When CoNi2Si6 (I4/mmm) (-0.5% biaxial strain in the (110) plane) is calculated with PBE, the calculated energy band gap is 0.00 eV.
We ran GFN1-xTB (tight binding) on rutile TiO2 (+2.4% uniaxial strain along [001]) and found that its V/N is 9.3 Å^3/atom. Experimentally, unstrained TiO2 (P42/mnm) has a volume of 10.39 Å³/atom (300 K, diffraction).
When SiC (R-3m) is calculated with PBEsol, the D_calc is 3.047 g/cm^3, the average nearest-neighbor distance is 1.751 Å, the lattice parameter a is 3.080 Å, the unit-cell edge length c is 15.96 Å and the avg. NN distance at the C site (4 neighbors) is 1.826 Å. When SiC (hexagonal or cubic) is measured, the density is 3.217 g/cm³.
We ran PET-MAD-S 1.6 (machine-learned potential) on HfSi3C2Ge2 (Pmm2) and found that its bulk modulus K is 117 GPa.
We ran PBE on K4NaCl5 (C2/m) and found that its V/N is 30.2 Å^3/atom.
We ran PBE+SOC on rocksalt LiCl (Fm-3m) (remark: without LO-TO splitting) and found that its ω_max(Γ) is 216 cm-1. When LiCl (Fm-3m) is measured, the highest zone-centre phonon is 201 cm⁻¹ (film, far-infrared transmission).
We ran PBE on CoNiO2 (R-3m) (-2.4% biaxial strain in the (11-20) plane) and found that its magnetic moment is 0.25 μ_B/atom.
When Co2PtNiSi4 (Pm) (-1.5% biaxial strain in the (001) plane) is calculated with WC, the electronic DOS in a window of about ±0.2 eV centered on the Fermi energy is 0.258 states/eV per atom.